According to N12, Br4InNa2Tl (No. 10) (uniaxial strain ε = +3% along [100]) has a calculated Eg^dir of 2.605 eV.

At the HSE06 level, magnesite (CMgO3) (No. 167) (uniaxial strain ε = -4.5% along [1-100]) shows a calculated Eg^dir of 7.546 eV.

At the DD-r²SCANH level, AsB2P (No. 115) (+0.75% (100) biaxial strain) shows a calculated Eg^dir of 2.035 eV.

According to HISS+SOC, HfO2 (No. 62) has a calculated Eg^dir of 7.457 eV. In the lab, HfO2 (monoclinic, P21/c) shows a smallest direct gap of 5.61 eV (powder, 300 K, diffuse reflectance).

At the M06 level, LaNbS4 (No. 15) shows a calculated Eg^dir of 1.857 eV.

At the HSE06 level, Ag2Ga2GeO6 (No. 12) (external pressure of 12 GPa) shows a calculated Eg^dir of 2.737 eV.

At the GW (G₀W₀@r²SCAN) level, CaAgI2Br (C2) shows a calculated Eg^dir of 4.602 eV.

At the r²SCAN+D3(BJ) level, CsI6In2La (No. 146) (+0.8% (0001) biaxial strain) shows a calculated Eg^dir of 2.493 eV.

At the HSE06 level, Cd3Mg2Se2Te3 (No. 44) (external pressure of 2 GPa) shows a calculated Eg^dir of 2.039 eV.

According to optB86b-vdW, KGeO6I (P312) (+1.2% uniaxial strain along [1-100]) has a calculated Eg^dir of 2.516 eV.

At the r2SCAN level, BCuTe2 (No. 122) shows a calculated Eg^dir of 1.389 eV.

At the HSE06 level, AlPSi (No. 160) (+0.75% (11-20) biaxial strain) shows a calculated Eg^dir of 2.584 eV.

According to r²SCAN0, AlAs3BGa (No. 156) has a calculated Eg^dir of 1.878 eV.

According to HISS, TiMoSSe3 (P3m1) (+1.6% biaxial strain in the (0001) plane) (remark: doubtful) has a calculated Eg^dir of 1.345 eV.

According to QSGW, α-SSn (No. 62) has a calculated Eg^dir of 1.807 eV. In the lab, SSn (Pnma) shows a smallest direct gap of 1.3 eV (alpha-SSn, orthorhombic Pnma, single crystal, 300 K, spectroscopic ellipsometry).

According to LDA, Al2GaInO6 (No. 164) (constrained to the ScInAl2O6 lattice) has a calculated Eg^dir of 2.474 eV.

According to HSE06, Br3Cl2NbRb2Se (No. 42) has a calculated Eg^dir of 2.415 eV.

According to WC, Ba2H7Re (No. 8) (+0.8% (001) biaxial strain) has a calculated Eg^dir of 1.551 eV.

According to revTPSS, CaCl3ISr (No. 160) (remark: doubtful: it relaxed to a cell whose proportions differ from the given one's by over 8%) has a calculated Eg^dir of 4.653 eV.

According to MS2, SSeSnSr (No. 123) (constrained to the SrPbSSe lattice) has a calculated Eg^dir of 0.172 eV.

At the evGW0@r²SCAN level, Br4F4Pb3Sn (No. 8) (uniaxial strain ε = +1.6% along [010]) shows a calculated Eg^dir of 3.884 eV.

At the r²SCAN+rVV10 level, AsB2N (No. 115) (remark: doubtful: the gap is so narrow that the bands may be crossed or inverted) shows a calculated Eg^dir of 0.106 eV.

At the DD-r²SCANH level, Cs2NbO6Ta (No. 160) shows a calculated Eg^dir of 4.915 eV.

According to B1WC, LaO6PRa2 (No. 225) has a calculated Eg^dir of 5.893 eV.

According to optB86b-vdW, SbN9 (R-3) (at 4 GPa) has a calculated Eg^dir of 2.403 eV.

According to BLYP, AlB2GaN4 (No. 160) has a calculated Eg^dir of 3.409 eV.

At the GW (G₀W₀@HSE06) level, HgRb2Se (No. 225) shows a calculated Eg^dir of 3.050 eV.

At the r2SCAN level, As2BeP2Sn2Zn (No. 1) (constrained to the BeZnGe2P2As2 lattice) shows a calculated Eg^dir of 1.012 eV.

According to HSE06+D3, H (No. 194) (external pressure of 1 GPa) (remark: doubtful: two programs disagree under rVV10) has a calculated Eg^dir of 9.588 eV. In the lab, H2 (solid, P63/mmc) shows an optical gap of 10.9 eV (electronic excitation threshold at zero pressure).

According to GW (G₀W₀@HSE06), AsIn5P3Sb (No. 8) ((001) biaxial strain, ε∥ = +2.25%, ε⊥ = 0) has a calculated Eg^dir of 0.513 eV.

At the r²SCAN0 level, InN4Sc3 (No. 139) (uniaxial strain ε = -2% along [001]) shows a calculated Eg^dir of 2.769 eV.

According to r²SCAN-L, CdMgSe3Zn (No. 186) has a calculated Eg^dir of 1.435 eV.